Q: What does DFT (PBE) give for Sr2ZrTiO6 (P4/mbm)?
A: The volume is 13.1 A^3/atom.

Q: What does DFT (PBEsol) give for Cu2O (Pn-3m)?
A: The unit-cell parameter a is 4.223 Å, the D_calc is 6.312 g/cc and the avg. NN distance rNN is 1.828 Å.
Measurements on Cu2O (Pn-3m) find a = 4.263 Å and a density of 6.1 g/cm³ (cuprite, specific gravity).

Q: What does PET-OMat-S (machine-learned potential) give for NbMo3N4 (P2/m)?
A: The volume is 10.3 A^3/atom.

Q: What does PBE+U give for Ni6WO12 (R-3)?
A: The magnetization M is 0.32 μB/atom.

Task: estimate the HSE06@PBE result for a freestanding sheet of HfZrSiGeTe8 (uniaxial Δa/a0 = +2% at fixed transverse dimensions, with a the shortest lattice vector).
Answer: ionization potential 5.11 eV

Q: What does DFT (PBE) give for Ba2FeTaO6 (P4/mmm, tetragonal) (uniaxial ε_[100] = +2.4%, ε⊥ = 0) (remark: not the ground state)?
A: The N(E) within ~0.2 eV of EF is 0.231 states/eV per atom, the spin polarisation in the vicinity of the Fermi level is -60.14 %, the largest on-site spin moment is 3.615 μ_B, the strain energy is 6.263 meV/atom and the uniaxial stress (tension positive) is 6.212 GPa.

Q: What does rev-vdW-DF2 give for HfTi7Si8 (Pm, monoclinic) (biaxially strained by -4.5% in the (001) plane, cell otherwise fixed)?
A: The N(E) within ~0.4 eV of EF is 0.358 states/eV per atom.

Task: estimate the DFT (PBE) result for CdZn3O4 (Amm2, orthorhombic).
Answer: volume 13.4 A^3/atom

Task: estimate the r2SCAN meta-GGA result for NaSr2SiI (P4mm) (-1% uniaxial strain along [001]).
Answer: strain energy 0.546 meV/atom and uniaxial stress (tension positive) -0.270 GPa

Q: What does revPBE+D3(BJ) give for Ga2AlBAs4 (Pm, monoclinic) (uniaxial ε_[100] = +1.5%, ε⊥ = 0)?
A: The reciprocal of the direction-averaged inverse hole effective mass is 0.106 mₑ.

Q: What does GLLB-SC give for berlinite (AlPO4) (P3121) (remark: doubtful)?
A: The reciprocal of the direction-averaged inverse hole effective mass is 4.739 mₑ.

Q: What does DFT (PBEsol) give for MgMnBi2 (P4/nmm, tetragonal)?
A: The magnetization M is 0.00 μB/atom.

Task: estimate the DFT (PBEsol) result for BaC2 (C2/c).
Answer: calculated band gap 1.98 eV

Q: What does rev-vdW-DF2 give for a freestanding sheet of NbS2?
A: The WF is 6.31 eV.

Task: estimate the optB88-vdW result for FeRhPtAl (Pmmm) (at 3 GPa).
Answer: N(E) within ~0.2 eV of EF 0.796 states/eV per atom, average Fermi velocity 2.833 10⁵ m/s, spin polarisation in the vicinity of the Fermi level -73.32 % and largest on-site spin moment 2.997 μ_B

Q: What does r2SCAN meta-GGA give for Tl2SnCl6 (Fm-3m) (+1.6% biaxial strain in the (110) plane) (remark: doubtful)?
A: The reciprocal of the direction-averaged inverse hole effective mass is 1.611 mₑ.

Task: estimate the DFT (PBE) result for rhombohedral BiFeO3 (remark: doubtful).
Answer: calculated band gap 1.14 eV

Task: estimate the DFT (PBEsol) result for MgZnO2 (P3m1).
Answer: bulk modulus B 131 GPa

Q: What does DFT (PBEsol) give for YInN2 (P4/mmm, tetragonal)?
A: The D_calc is 7.092 g/cc, the avg. NN distance rNN is 2.385 Å, the unit-cell parameter a is 3.372 Å, the c lattice constant is 4.771 Å and the average distance from the In site to its 6 nearest neighbors is 2.385 Å.

Task: estimate the HSE06@PBE result for Li7TaO6 (R3) (+1.5% uniaxial strain along [1-100], other dimensions held).
Answer: calculated minimum direct band gap 6.578 eV

Task: estimate the AM05 result for rock-salt AgF (Fm-3m, cubic).
Answer: average Fermi velocity 2.108 10⁵ m/s

Task: estimate the rSCAN result for HgTe (F-43m, cubic).
Answer: volume 35.7 A^3/atom
When it is measured, the volume is 33.50 Å³/atom (diffraction).

Task: estimate the GFN1-xTB (tight binding) result for SnGe3Si8 (P3m1, trigonal).
Answer: volume 23.3 A^3/atom

Q: What does DFT (PBE) give for CsPbClI2 (Pmmm) (at 2 GPa)?
A: The reciprocal of the direction-averaged inverse hole effective mass is 0.462 mₑ.